Calculated properties

Compound	Symmetry	System	Method	Remark	Result	observed
cobalt(II) chloride	-	ultrathin sheet, uniaxially strained by +0.75% along a shortest lattice vector	DFT-r2SCAN	-	largest atomic spin magnetic moment 2.630 Bohr magnetons; strain energy E_s 0.158 meV atom⁻¹; uniaxial stress (tension positive) 0.281 N/m	-
Al3GaO6	Cm	-3% biaxial strain in the (010) plane	DFT (LDA)	doubtful	direction-averaged hole mass m_h (harmonic mean) 3.950 m₀	-
Sr3CoVO7	Aea2	-	DFT-r2SCAN	-	calculated band gap on the k-point mesh, which may exceed the true gap (0 if below 0.1 eV) 0.00 eV	-
tetragonal HfCrN2	P4/mmm	-	PET-OMat-S (machine-learned potential)	-	K_0 220 GPa	-
Ga4Al3As7	Cm	Cm order with 48% unlike pairs	DFT-r2SCAN	-	mean atomic volume 22.8 A^3/atom	-
trigonal Cu2InScO4	P-3m1	-	rSCAN	-	calculated minimum direct band gap 1.566 eV	-
tetragonal MgSnO2	P4mm	-	PBE+D3(BJ)	-	CBM effective mass 0.51 m₀	-
rhombohedral TaNb4P5	R-3m	under 12 GPa	AM05	-	density of electronic states g(E) within roughly 0.2 eV on either side of the Fermi level 0.691 states/eV per atom	-
trigonal LaBiSc2O6	P-3m1	-	DFT-r2SCAN	-	direction-averaged hole mass m_h (harmonic mean) 1.565 m₀	-
lautite (CuAsS)	-	+1% biaxial strain parallel to (010)	DFT-PBE	-	mean atomic volume 20.3 A^3/atom	unstrained CuAsS (Pnma): volume 19.37 Å³/atom (diffraction)
tetragonal MgHgS2	P-4m2	-	GW (G₀W₀@PBE)	-	calculated minimum direct band gap 2.000 eV	-
rock-salt tin(II) telluride	Fm-3m	-	DFT-PBE	-	K_0 41 GPa	bulk modulus 43.5 GPa (cubic, 300 K)
trigonal SiGe	P3m1	-	DFT-PBEsol	-	mean atomic volume 21.5 A^3/atom	-
Sn4C3Ge	P3m1	at 4 GPa	rev-vdW-DF2	-	mean atomic volume 18.3 A^3/atom	-
trigonal Sc3YIn2B3N9	P31m	-	DFT-PBEsol	-	mean atomic volume 11.1 A^3/atom	-
magnesite (MgCO3)	R-3c	+2.4% uniaxial strain along [11-20]	PET-OMat-S (machine-learned potential)	-	strain energy E_s 3.510 meV atom⁻¹; uniaxial stress (tension positive) 4.649 GPa	-
monoclinic MoTeC2Se2	P2/m	-	DFT-PBE	-	mean atomic volume 22.4 A^3/atom	-
hexagonal Pd2TeSe	P-6m2	under 3 GPa	PET-MAD-S 1.6 (machine-learned potential)	-	mean atomic volume 23.5 A^3/atom	-
tetragonal HfTiZr2O8	I-42m	-	GW (G₀W₀@PBE)	-	calculated minimum direct band gap 5.370 eV	-
monoclinic Nb2Se3	P21/m	-1% biaxial strain parallel to (001)	DFT-r2SCAN	-	a-axis length 6.534 angstrom; unit-cell edge length b 3.435 angstrom; c 9.327 angstrom; density ρ 6.903 g/cm3; mean nearest-neighbour (NN) spacing 2.574 angstrom; distance from niobium to the closest atom in its first coordination shell 2.511 angstrom	Nb2Se3 (P21/m): a = 6.503, b = 3.434, c = 9.215 Å (diffraction, on the paper's own axes); unstrained Nb2Se3 (Mo2S3 type, P21/m): density 7.012 g/cm³ (X-ray density, X-ray diffraction)
hexagonal In2SeS	P-6m2	-	r2SCAN+D3(BJ)	-	calculated bandgap energy 1.00 eV	-
hexagonal Ru6Ge2Si	P-6	+0.5% biaxial strain parallel to (0001)	DFT (LDA)	-	mean atomic volume 13.8 A^3/atom	-
trigonal TiTaW2N4	P3m1	under 6 GPa	DFT-PBE	-	calculated bandgap energy 0.00 eV	-
tetragonal hafnium diselenide	P42/nmc	-	SCAN	-	calculated bandgap energy 0.41 eV	HfSe2 (1T): band gap 1.1 eV (indirect)
rhombohedral Ni4GeSi3	R3	-3% biaxial strain parallel to (0001)	DFT-PBEsol	-	a-axis length 6.172 angstrom; c 8.183 angstrom; density ρ 7.227 g/cm3; mean nearest-neighbour (NN) spacing 2.328 angstrom; distance from silicon to the closest atom in its first coordination shell 2.308 angstrom; d_max from Si to its first coordination shell 2.909 angstrom	-
monoclinic Al12As9SbP2	Pm	+2.4% biaxial strain parallel to (010)	DFT-PBE	-	direction-averaged hole mass m_h (harmonic mean) 0.238 m₀; strain energy E_s 11.84 meV atom⁻¹; mean in-plane normal stress in the tension-positive convention 3.275 GPa	-
trigonal Ga2NP	P3m1	uniaxially strained by -1.2% along [0001]	DFT-PBEsol	-	mean atomic volume 15.4 A^3/atom	-
calcite-type cadmium carbonate	-	-3.6% biaxial strain parallel to (10-10)	PBE+D3	-	strain energy E_s 12.31 meV atom⁻¹; mean in-plane normal stress in the tension-positive convention -4.729 GPa	-
KF	Fm-3m	+1.6% biaxial strain in the (001) plane	PBEsol+D3(BJ)	-	frequency of the lowest Γ-point optical mode (negative values denote imaginary frequencies) 192.1 cm-1	-
hexagonal CdSiN2	P-6m2	-	DFT (LDA)	-	density of states at the Fermi level 0.391 states/eV per atom; average Fermi velocity 4.479 10⁵ m/s	-
tetragonal AuO4I	I-42m	-	PBEsol+D3(BJ)	-	calculated bandgap energy 0.00 eV	-
rhombohedral YSc2Al2N5	R3m	-0.75% biaxial strain parallel to (10-10)	MACE-MPA-0+D3(BJ) (machine-learned potential)	-	strain energy E_s 1.589 meV atom⁻¹; mean in-plane normal stress in the tension-positive convention -3.251 GPa	-